{"formula": "cubic perovskite yttrium monoaluminate", "sg": "Pm-3m", "xc": "LDA", "electron effective mass [electron masses]": 0.45}
{"formula": "Zr2CaSrO6", "sg": "Cmmm", "xc": "r2SCAN+rVV10", "lowest optical phonon at the zone centre (negative if imaginary) [cm⁻¹]": -110.6}
{"formula": "silicon(IV) sulfide", "sg": "P21/c", "xc": "PBE+D3(BJ)", "energy relative to the Ibam structure [meV/atom]": -9.73}
{"formula": "ordered GaTe0.5S0.5", "sg": "P-6m2", "case": "-1.5% biaxial strain in the (0001) plane", "xc": "PBE+D3(BJ)", "remark": "without LO-TO splitting", "highest zone-center phonon [cm⁻¹]": 319}
{"formula": "TiZrS2Se2", "sg": "Pm", "xc": "PBE+D3(BJ)", "remark": "doubtful", "density of states within about 0.2 eV of the Fermi level [states/eV per atom]": 0.132}
{"formula": "ordered GaP0.5Sb0.5", "sg": "P-4m2", "case": "+3% biaxial strain in the (001) plane, other dimensions held", "xc": "PBEsol", "lowest optical phonon at the zone centre (negative if imaginary) [cm⁻¹]": 72.91}
{"formula": "scandium trichloride", "sg": "R-3", "xc": "PET-OMat-S+D3(BJ) (machine-learned potential)", "lowest optical phonon at the zone centre (negative if imaginary) [cm⁻¹]": 79.30}
{"formula": "Na4SeSO8", "sg": "F222", "case": "-1.2% uniaxial strain along [100]", "xc": "r2SCAN+D3(BJ)", "remark": "doubtful", "hole mass (harmonic mean over directions) [m_e]": 4.542}
{"formula": "In5NAs4", "sg": "Cm", "xc": "PBE", "density [g/cm³]": 5.605, "mean distance to the nearest neighbour [Å]": 2.487, "lattice constant a [Å]": 13.97, "lattice constant b [Å]": 4.219, "lattice constant c [Å]": 10.33, "β of the conventional cell [°]": 120.2}
{"formula": "CrTi2CN2", "sg": "P-3m1", "case": "-2.25% biaxial strain in the (11-20) plane", "xc": "r2SCAN+rVV10", "density of states within about 0.2 eV of the Fermi level [states/eV per atom]": 0.246, "spin polarisation near the Fermi level [%]": -19.96, "largest spin moment on one atom [μB]": 2.522}
{"formula": "WSSe", "sg": "P-3m1", "case": "-1.5% uniaxial strain along [11-20]", "xc": "PBE+D3(BJ)", "lattice constant a [Å]": 3.211, "lattice constant c [Å]": 12.50, "density [g/cm³]": 8.857, "mean distance to the nearest neighbour [Å]": 2.445, "shortest distance from S to its first shell of neighbours [Å]": 2.405, "longest distance from S to its first shell of neighbours [Å]": 2.416}
{"formula": "CuAu-type In0.5Ga0.5P", "expt.": "In0.5Ga0.5P (alloy, F-43m): band gap = 1.9 eV (295 K)", "xc": "HSE06", "computed smallest direct gap [eV]": 2.007}
{"formula": "Ga10RuOs2Eu2", "sg": "P4/mbm", "xc": "PBE+U", "lattice constant a [Å]": 8.980, "lattice constant c [Å]": 6.646}
{"formula": "WSTe", "case": "two-dimensional crystal", "xc": "rev-vdW-DF2", "computed smallest direct gap [eV]": 1.576}
{"formula": "Cu2Co", "sg": "P-3m1", "xc": "LDA (VWN)", "magnetic moment [μB per atom]": 0.5}
{"formula": "TaTiSi2", "sg": "Immm", "case": "+3% biaxial strain in the (010) plane, other dimensions held", "xc": "PBE", "mean distance to the nearest neighbour [Å]": 2.660, "shortest distance from Si to its first shell of neighbours [Å]": 2.649, "longest distance from Si to its first shell of neighbours [Å]": 3.008}
{"formula": "AuCs2AsBr6", "sg": "Fm-3m", "case": "on the lattice of Cs2AuAsCl6", "xc": "PBEsol", "mean distance to the nearest neighbour [Å]": 2.766, "mean distance from the Br site to its 2 nearest neighbours [Å]": 2.572}
{"formula": "SnGeSeTe", "sg": "P4mm", "xc": "SevenNet-l3i5 (machine-learned potential)", "shear modulus (Hill average) [GPa]": 8.68, "Young's modulus (Hill average) [GPa]": 23.53, "Poisson's ratio (Hill average)": 0.355, "longitudinal speed of sound in a polycrystal [km/s]": 2.606, "transverse speed of sound in a polycrystal [km/s]": 1.236, "elastic Debye temperature [K]": 134.6}
{"formula": "ordered Ge0.25Si0.75", "sg": "P-4m2", "case": "+1.2% biaxial strain in the (100) plane", "xc": "PBE", "lowest optical phonon at the zone centre (negative if imaginary) [cm⁻¹]": 125.5}
{"formula": "thallium monofluoride", "sg": "Pm-3m", "xc": "r2SCAN", "electron effective mass [electron masses]": 0.23}
{"formula": "platinum", "expt.": "C44 = 73.4 GPa (single crystal, 300 K, inelastic X-ray scattering)", "xc": "rev-vdW-DF2", "elastic constant C44 [GPa]": 79.44}
{"formula": "ordered Sc0.5Al0.5N", "sg": "P3m1", "case": "at 10 GPa", "xc": "r2SCAN", "electron effective mass [electron masses]": 0.54}
{"formula": "AlInO3", "sg": "Cm", "case": "+1.6% biaxial strain in the (010) plane", "xc": "PET-OMAD-S (machine-learned potential)", "energy relative to the unstrained cell [meV/atom]": 5.647, "mean in-plane stress, positive in tension [GPa]": 4.938}
{"formula": "AgCu2Al2", "sg": "R3m", "xc": "EAM (force field)", "shear modulus (Hill average) [GPa]": 34.80, "Young's modulus (Hill average) [GPa]": 94.69, "elastic constant C11 [GPa]": 174.1, "elastic constant C12 [GPa]": 90.56, "elastic constant C13 [GPa]": 79.38, "elastic constant C33 [GPa]": 172.4}